rhombohedral AgInS2 (#166) by PBE -> average volume per atom 20.4 A^3/atom; vs experiment: volume = 19.76 Å³/atom (diffraction)